## InGaPAs in No. 160, (0001) biaxial strain, ε∥ = +1.5%, ε⊥ = 0
MACE-MPA-0 (machine-learned potential) results
total energy per atom referenced to zero strain: 5.361 meV atom⁻¹
average in-plane stress (tensile positive): 2.190 GPa

## Zn2SiO4 in I-42d, +1.5% biaxial strain in the (001) plane
DFT (PBE) results
volume: 11.9 Å³/atom
measured: unstrained Zn2SiO4 (R-3): volume = 12.42 Å³/atom (diffraction)

## hcp Ag in P63/mmc, -0.5% uniaxial strain along [0001]
DFT-LDA results
calculated electronic band gap: 0.00 eV
measured: unstrained Ag (Fm-3m): band gap = 0 eV (a metal, no gap)

## rock-salt RbBr
GLLB-SC results
CBM effective mass: 0.43 m₀

## HfZrO₃Te, 2D slab, uniaxial strain εxx = +1%, x ∥ shortest lattice vector
DFT (PBEsol) results
lattice parameter a: 3.244 Å
cell parameter along the b axis: 3.975 Å
mean nearest-neighbour distance: 2.168 Å
geometric thickness (center to center of the outermost atoms): 5.679 Å
shortest bond length from Zr to its first coordination sphere: 2.095 Å
d_max from Zr to its first coordination shell: 2.287 Å

## RbCrF₄ in No. 127
r2SCAN meta-GGA results
net magnetic moment μ: 0.00 μ_B/atom

## In₂GaAlO₆ in No. 187
TPSS results
formation energy: -2.07 eV per atom

## BaSrHf₂O₆ in No. 123, shear strain of +2.4% between the [110] and [001] directions
r2SCAN meta-GGA results
remark: doubtful: the result may have an error that comes from the set-up or the analysis
CBM effective mass: 0.49 m₀

## Sn₃SiGe₄ in No. 215, (001)-plane biaxial strain: -2.4%
MACE-MPA-0 (machine-learned potential) results
total energy per atom referenced to zero strain: 6.190 meV atom⁻¹
average in-plane stress (tensile positive): -1.578 GPa

## WN in No. 139
DFT (PBEsol) results
DOS within ~0.2 eV of EF: 0.396 states/eV per atom
average vF: 3.657 10⁵ m/s

## ScMg₂TaO₆ in No. 25
SevenNet-0 (machine-learned potential) results
lowest ω_opt(Γ) (< 0 if imaginary): -139.4 cm^-1

## β-tridymite SiO₂, +0.8% strain applied along the [0001] axis
PET-OMAD-S (machine-learned potential) results
volume: 17.2 Å³/atom
measured: unstrained SiO2 (P63/mmc): volume = 15.23 Å³/atom (diffraction)

## Cu3Sn in P63/mmc
r2SCAN+D3(BJ) results
volume: 13.7 Å³/atom
measured: Cu3Sn (Cmcm): volume = 14.29 Å³/atom (293 K, diffraction)

## CrCo3 in R-3m
PET-OMat-S (machine-learned potential) results
volume: 10.8 Å³/atom

## CdZnS₂ in No. 156, (0001)-plane biaxial strain: +1.2%
HSE06 hybrid DFT results
calculated electronic band gap: 2.44 eV

## Sn₄S₅Se₃ in No. 8, (100)-plane biaxial strain: -3%
PET-OMAD-S (machine-learned potential) results
total energy per atom referenced to zero strain: 10.15 meV atom⁻¹
average in-plane stress (tensile positive): -2.431 GPa